DFT results

According to r2SCAN, Hf2N4Si (Pnma) has a density of 8.76 g/cm^3, a formation energy with respect to competing phases of 10 meV per atom and a cohesive energy of 6.89 eV per atom.
According to PBEsol+DMFT at 600 K with a fixed double counting, paramagnetic, Hf3Ti2Co2Pd13 (P4/mmm) (double counting: fixed, bands: pbesol, kelvin: 600) has a gap in the paramagnetic DMFT spectral function of 0.0 eV, an effective mass enhancement from dynamical mean-field theory of 2.10, a DMFT-calculated electronic heat capacity coefficient per f.u. of 47.6 mJ/(mol K²), a largest long-lived local moment of the paramagnet along a single axis from dynamical mean-field theory of 0.72 Bohr magnetons and a maximum DMFT instantaneous local moment √⟨m_z²⟩ of 1.62 Bohr magnetons.
According to r2SCAN+U, In2MoO5 (Immm) has an E_form of -1.77 eV per atom.
At the r2SCAN+rVV10 level, Se2Si (P42/nmc) shows an E_form of -0.45 eV per atom. Experiment gives Se2Si (Ibam) a formation enthalpy of -180 kJ/mol (298 K, thermochemical tables).